DFT-r2SCAN run on VFe4AlSi2 (space group R-3m), -0.75% biaxial strain in the (10-10) plane finished: volume = 10.6 Å³ per atom
BEEF-vdW run on SrSbO3 (space group R-3, no. 148) finished: volume = 14.9 Å³ per atom
r²SCAN+rVV10 run on CuNi2Ta (space group I-4m2, no. 119) finished: volume = 12.3 Å³ per atom
MACE-MPA-0 (machine-learned potential) run on AuIr2Sc4 (space group R-3m, no. 166) finished: volume = 19.5 Å³ per atom
DFT-PBEsol run on IrScMgSi (space group F-43m, no. 216) finished: volume = 15.1 Å³ per atom
PET-OMat-S (machine-learned potential) run on Mo3Ti (space group Fm-3m, no. 225) finished: volume = 15.7 Å³ per atom
DFT-PBEsol run on AlZnNb4C2 (space group P-6m2, no. 187) finished: volume = 14.3 Å³ per atom
DFT-r2SCAN run on MgC2 (space group P42/mnm), -0.8% biaxial strain in the (110) plane finished: volume = 12.6 Å³ per atom
rVV10 run on Nowotny–Juza ZnLiAs finished: volume = 18.1 Å³ per atom
MACE-MPA-0 (machine-learned potential) run on V5Ge (space group Cmmm, no. 65), at 5 GPa finished: volume = 13.0 Å³ per atom
DFT (LDA) run on tetragonal SiS2 (space group I-42d, no. 122), +1.6% biaxial strain in the (001) plane finished: volume = 20.7 Å³ per atom [experiment: unstrained SiS2 (I-42d): volume 21.34 Å³/atom (diffraction)]
DFT-PBEsol run on MgSnPSb (space group I212121) finished: volume = 29.1 Å³ per atom